First-principles data

formula & symmetry & case & functional & remark & result & expt. \\
\hline
rhombohedral InGa4P5 & R3m & - & PBE0 & - & theoretical minimum vertical band gap 2.728 eV & - \\
hexagonal HfSiC2 & P63mc & - & SevenNet-0 (machine-learned potential) & - & bulk modulus B 191 GPa & - \\
molybdenum trioxide-II & P21/m & +1.6% uniaxial strain along [010] & rVV10 & - & cell length a 3.929 angstrom; b 3.775 angstrom; lattice parameter c 7.166 angstrom; theoretical density 4.627 g/cm^3; ⟨dNN⟩ 1.782 angstrom; shortest Mo–neighbor distance in the first coordination shell 1.692 angstrom & MoO3 (P21/m): a = 3.954, b = 3.687, c = 7.095 Å (on the paper's own axes); unstrained MoO3 (Pnma): density 4.7 g/cm³ (298 K) \\
rhombohedral InGa4P3As2 & R3m & -1% biaxial strain in the (10-10) plane & MACE-MPA-0+D3(BJ) (machine-learned potential) & - & V/N 22 Å^3/atom & - \\
tetragonal Cu3SnO & P-4m2 & - & r²SCAN & doubtful & density of states within about 0.4 eV of the Fermi energy 0.463 states/eV per atom & - \\
matlockite-type lanthanum oxychloride & - & +1.5% biaxial strain in the (001) plane & HSE06@PBE & - & theoretical bandgap 6.5 eV & - \\
rocksalt indium nitride & Fm-3m & - & revPBE & - & speed of sound (longitudinal, polycrystalline) 5.803 km/s; polycrystalline transverse sound velocity 3.352 km/s; elastic Debye temperature θD 469.2 K & InN (P63mc): Debye temperature 660 K (calorimetric, fit over narrow temperature range, heat capacity Debye fit) \\
Si7Ge3Sn4 & R3m & at 4.5 GPa & r²SCAN & - & change in cell volume -5.674 % & - \\